First-principles data

Formula & Symmetry & Case & Method & Remark & Magnetization M [μB per atom] & expt. \\
\hline
Cu2MnSnO4 & I-42m & - & PBE+U & - & 0.61 & - \\
CrIrCa$_2$O$_6$ & P$\bar{1}$, triclinic & - & DFT (r2SCAN) & - & 0.10 & - \\
NiLi$_2$O$_2$F & C2/m, monoclinic & - & DFT (r2SCAN) & - & 0.17 & - \\
NiPtCoFe & Pmmm, orthorhombic & +1.5% (001) biaxial strain, out-of-plane dimension fixed & rVV10 & - & 1.40 & unstrained Fe0.25Co0.25Ni0.25Pt0.25 (alloy, Fm-3m): saturation moment per atom 1.464 μB (magnetization isotherm at 50 K) \\
Pb2FeTaO6 & P4/mmm & +0.8% biaxial strain in the (001) plane & DFT (LDA) & not the ground state & 0.35 & - \\
RuZrSr$_2$O$_6$ & I4/m, tetragonal & under an applied pressure of 4.5 GPa & DFT (r2SCAN) & - & 0.20 & - \\
ferrite (elemental iron) & - & - & DFT (LDA) & - & 1.95 & saturation moment per atom 2.2 μB (bulk) \\
Al$_2$BiTiO$_6$ & R3, rhombohedral & - & DFT-PBEsol & - & 0.10 & - \\
Pd$_{20}$Mn$_3$P$_6$ & Fm$\bar{3}$m, cubic & - & DFT-PBE & - & 0.49 & - \\
Mn$_2$BiScO$_6$ & R3, rhombohedral & - & rSCAN & - & 0.80 & - \\
NiFe & P-6m2 & - & r²SCAN+rVV10 & - & 1.69 & Fe0.5Ni0.5 (alloy, Fm-3m): saturation moment per atom 1.56 μB (single crystal, 300 K, disordered, volume magnetization) \\
V$_2$TiLi$_6$F$_{18}$ & C2, monoclinic & - & DFT (r2SCAN) & - & 0.07 & - \\
Mg8Cr2Ir15 & C2/m & - & DFT-PBE & - & 0.00 & - \\
CuCr₃N & P4̄m2 & at the lattice parameters of Cr₃AgN & DFT-PBEsol & - & 0.00 & - \\
manganous sulfide & P6$_3$/mmc, hexagonal & under an applied pressure of 7.5 GPa & DFT (r2SCAN) & - & 0.00 & - \\
rhombohedral chromium sesquiselenide & - & - & optB86b-vdW & - & 1.20 & - \\
Zr$_2$FeLiO$_6$ & Amm2, orthorhombic & - & DFT-PBEsol & not the ground state & 0.50 & - \\
NbMo2ReS8 & P-6m2 & -0.8% biaxial strain in the (0001) plane & PBE+D3(BJ) & - & 0.03 & - \\
FePt & Pm-3m & - & revTPSS & not the ground state & 1.71 & FePt (L1_0, P4/mmm): saturation moment per atom 1.7 μB (approximate value, magnetometry) \\
Li2VSe2 & Fmm2 & - & DFT-PBEsol & - & 0.60 & - \\
iron triiodide & P6$_3$/mcm, hexagonal & - & DFT (r2SCAN) & - & 1.17 & - \\
NbVO$_4$ & Pmma, orthorhombic & ferromagnetic & hybrid DFT (HSE06) & - & 0.33 & - \\
Fe$_2$Th & Fd$\bar{3}$m, cubic & under an applied pressure of 12 GPa & DFT (LDA) & - & 0.81 & - \\
CuRh & Pmma, orthorhombic & - & DFT (LDA) & - & 0.06 & - \\
TiSnMn$_2$O$_6$ & R3, rhombohedral & - & DFT (LDA) & - & 0.00 & - \\
FeBC & P63mc & - & optB86b-vdW & - & 0.86 & - \\
TlInCo$_4$ & P$\bar{6}$m2, hexagonal & - & DFT (LDA) & - & 0.62 & - \\
Ni$_5$CoFeMn & Pmm2, orthorhombic & +3.6% isotropic strain within the (001) plane & DFT-PBEsol & - & 1.31 & - \\
HfVO4 & Cmmm & +1.6% uniaxial strain along [100], other dimensions held & r²SCAN+rVV10 & - & 0.17 & - \\
VTi$_3$O$_8$ & Immm, orthorhombic & +1% uniaxial strain parallel to [010] & DFT-PBE & - & 0.08 & - \\
V$_2$YRbO$_6$ & P4/mmm, tetragonal & - & hybrid DFT (HSE06) & - & 0.20 & - \\
VTiO$_4$ & Pmn2$_1$, orthorhombic & - & DFT-PBE & - & 0.17 & - \\